Calculated properties

| crystal | space group | system | theory | V/N [Å3/atom] | observed |
|---|---|---|---|---|---|
| In31ZrN32 (indium zirconium nitride) | Pm-3m | - | r2SCAN meta-GGA | 12.7 | - |
| Si1 Te1 Y2 | R-3m | - | r2SCAN+rVV10 | 27.3 | - |
| 2H-niobium disulphide | P63/mmc | - | r2SCAN+rVV10 | 19.6 | - |
| higher manganese silicide Mn4Si7 | - | - | r2SCAN meta-GGA | 11.7 | volume = 12.12 Å³/atom (diffraction) |
| BiZnO3 (bismuth zinc oxide) | R3 | - | r2SCAN meta-GGA | 12.7 | - |
| B1 Cd3 O7 Sb1 | Pna21 | - | r2SCAN meta-GGA | 13.8 | - |
| Cs1 Sb1 Sn1 Te3 | P3m1 | - | r2SCAN+rVV10 | 36.6 | - |
| HfMoO5 (hafnium molybdenum oxide) | C2/c | - | HSE06 hybrid DFT | 17.2 | - |
| SiNCl | Pca21 | - | r2SCAN meta-GGA | 18.0 | - |
| TiMoS3 (titanium molybdenum sulfide) | P21/m | - | r2SCAN meta-GGA | 17.0 | - |
| CaIn2Se4 (calcium indium selenide) | Cccm | - | r2SCAN+rVV10 | 27.3 | - |
| Ca1 Co1 La1 Nb1 O6 | Pc | - | r2SCAN+U | 12.4 | - |
| Zr3N (zirconium nitride) | Immm | spin-restricted | r2SCAN meta-GGA | 18.4 | - |
| Ca2Pd2Bi intermetallic | Immm | - | r2SCAN meta-GGA | 23.5 | - |
| Cd2AuAlSe4 (cadmium gold aluminum selenide) | I-42m | - | r2SCAN+rVV10 | 26.1 | - |
| Ca3Ga4O9 (calcium gallium oxide) | Cmm2 | - | HSE06 hybrid DFT | 13.4 | volume = 13.39 Å³/atom (diffraction) |